Calculated properties

Within GGA-PBE, CuPt-ordered In₂AsSb is found to have a modulus of rigidity (Hill average) of 21.08 GPa, a Hill-averaged Young's modulus of 54.06 GPa, a C11 of 72.72 GPa, a C12 of 27.50 GPa, a C13 of 22.91 GPa and a C33 of 79.92 GPa.
Within GGA-PBEsol, NaCu₃O₂ (space group R-3m) (at 2.5 GPa) is found to have a volume change of -3.025 %.
molybdenum dinitride (MoN₂) (space group P6₃/mmc) was studied in HSE06@PBE, where its computed direct gap E_g,dir equals 1.828 eV.
BaZrGe₂ (space group Pmn2₁) (-1% strain applied along the [010] axis) was studied in DFT-LDA, where its longest Ge bond length in the first coordination shell equals 3.216 angstrom and its mean ε_trans equals 0.317 %.
Within PBE+U, LiLa₄NiO₈ (space group Cmmm) is found to have an average volume per atom of 13 A^3/atom.
chalcopyrite BeSiAs₂ was studied in MS2 (remark: doubtful), where its conduction-band effective mass equals 0.32 m₀.
CsRbGe2I6 (space group P4/mmm) (at 2 GPa) was studied in GGA-PBEsol, where its lattice parameter a equals 5.702 angstrom, its unit-cell edge length c equals 11.39 angstrom, its D_calc equals 5.043 g cm⁻³, its average nearest-neighbor distance ⟨d_NN⟩ equals 3.083 angstrom and its avg. NN distance at the Ge site (6 neighbors) equals 2.850 angstrom.
magnesium chloride (MgCl₂) (space group P4₂/mnm) ((001) plane strained biaxially by +2%, remaining dimensions unchanged) was studied in SCAN, where its conduction-band effective mass equals 0.39 m₀.
Within DFT-LDA, Sn2GeSi2 (space group R3m) is found to have a ΔE_f of 0.1 eV atom⁻¹.
BaSnZr₂O₆ (space group Pmm2) ((010) in-plane biaxial strain of -3.6%) was studied in DFT-LDA, where its E_strained − E_unstrained equals 35.75 meV/atom and its half-trace of the in-plane stress tensor (compression negative) equals -11.67 GPa.
Within SevenNet-l3i5 (machine-learned potential), HfSi₇C₈ (space group P3m1) is found to have a lowest optical phonon frequency at Γ (imaginary shown as negative) of 44.14 cm⁻¹.
Within DFT-LDA, beta-Ni₃Sb (space group Fm-3m) is found to have an electronic density of states near the Fermi level (within about 0.2 eV) of 0.683 states/eV per atom and a ⟨v_F⟩ of 5.062 10⁵ m/s.
SnPbSTe (space group Pmn21) was studied in HSE06@PBE, where its computed energy gap equals 0.6 eV.
Within PBE+D3(BJ), HfPd₂Te₄Se₂ (space group P3m1) ((0001) in-plane biaxial strain of -0.8%) is found to have a lattice parameter a of 3.863 angstrom, a unit-cell edge length c of 16.50 angstrom, a D_calc of 8.253 g cm⁻³, an average nearest-neighbor distance ⟨d_NN⟩ of 2.683 angstrom, a shortest bond length from Hf to its first coordination sphere of 2.864 angstrom and a longest Hf bond length in the first coordination shell of 2.869 angstrom.
SrAl₂Ag (space group P4/mmm) was studied in PET-OMat-S (machine-learned potential) (remark: without LO-TO splitting), where its highest Γ-point phonon frequency equals 250 cm⁻¹.
TiSnO₄ (space group Pnc2) was studied in r²SCAN, where its ΔE_f equals -2.6 eV atom⁻¹.
Within GGA-PBE, Zr₂Nb₂MoC₅ (space group R-3m) is found to have a lattice parameter a of 3.221 angstrom, a unit-cell edge length c of 39.21 angstrom, a D_calc of 7.411 g cm⁻³, an average nearest-neighbor distance ⟨d_NN⟩ of 2.259 angstrom, a shortest bond length from C to its first coordination sphere of 2.222 angstrom and a longest C bond length in the first coordination shell of 2.340 angstrom.
Ti₂IrCu (space group P4/mmm) was studied in PET-OMat-S (machine-learned potential), where its ΔE_f equals -0.5 eV atom⁻¹.
Sr₂RuNbO₆ (space group I4/m) ((001) in-plane biaxial strain of -0.75%) was studied in GGA-PBE, where its magnetic moment per atom equals 0.1 μB/atom.
A 2D slab of GaBCO was studied in DFT-LDA (remark: doubtful), where its electron affinity χ equals 5.2 eV.
Within GGA-PBEsol, spinel cadmium chromium sulfide (space group Fd-3m) (spin polarization neglected) is found to have an energy referenced to the state obtained from a ferromagnetic (FM) initial guess of 1144 meV per Cr atom.
Within GGA-PBE, gallium phosphide (GaP) (space group R-3m) ((10-10) in-plane biaxial strain of -2.4%) (remark: doubtful) is found to have a relative permittivity ε_r (electronic contribution, averaged over directions) of 12.28 and an orientationally averaged refractive index in the long-wavelength limit of 3.504. In the lab, unstrained GaP (F-43m) shows an electronic permittivity of 9.11 and a refractive index of 3.31.
Within SevenNet-0 (machine-learned potential), CoNiGeSi (space group Pmm2) ((100) in-plane biaxial strain of -1%) is found to have an average volume per atom of 12 A^3/atom.
B2 cobalt aluminide (space group Pm-3m) was studied in GGA-PBE (remark: doubtful), where its electronic density of states near the Fermi level (within about 0.2 eV) equals 0.447 states/eV per atom.
Within HSEsol, Ga₂TeSe (space group R3m) is found to have a computed direct gap E_g,dir of 0.860 eV. As measured, GaTe0.5Se0.5 (alloy, monoclinic, C2/m) has a band gap of 1.8 eV (nanostructure, photoluminescence).
Within PET-OMat-S (machine-learned potential), Cd₆S₃Se₂Te (space group Cm) (-1% strain applied along the [100] axis) is found to have an E_strained − E_unstrained of 0.431 meV/atom and a uniaxial stress (tension positive) of -0.464 GPa.
Within GGA-PBEsol, SrCoO3 (space group Pm-3m) (on the lattice of CaCoO3) is found to have an electronic density of states near the Fermi level (within about 0.2 eV) of 0.644 states/eV per atom, an electron spin polarization in an energy window around E_F of -75.57 % and a highest spin moment of any atom of 1.746 Bohr magnetons. In the lab, SrCoO3 (cubic perovskite, Pm-3m) shows an ordered moment of 2.5 μB (single crystal, for Co, high-pressure synthesis).
zinc-blende cadmium selenide ((111) in-plane biaxial strain of -0.75%) was studied in PBEsol0, where its computed direct gap E_g,dir equals 1.791 eV. When unstrained CdSe (sphalerite, F-43m) is measured, the band gap is 1.7 eV (300 K, direct).
CuPt-ordered In₂PAs (space group R3m) (-1% strain applied along the [0001] axis) was studied in GFN1-xTB (tight binding), where its average volume per atom equals 27 A^3/atom.
Within rSCAN, WFe₂ Laves phase is found to have a magnetic moment per atom of 1.5 μB/atom.
Within MACE-MPA-0 (machine-learned potential), CuMgHBr₂ (space group P2/m) is found to have an average volume per atom of 21 A^3/atom.
strontium manganite (SrMnO₃) (space group P6₃/mmc) (constrained to the BaMnO₃ lattice) was studied in PET-OMat-S (machine-learned potential) (remark: without LO-TO splitting), where its highest Γ-point phonon frequency equals 629 cm⁻¹. Experiment gives unstrained SrMnO3 (Pm-3m) a highest zone-centre phonon of 508 cm⁻¹ (polycrystal, 95.8% dense, 80 K, Raman).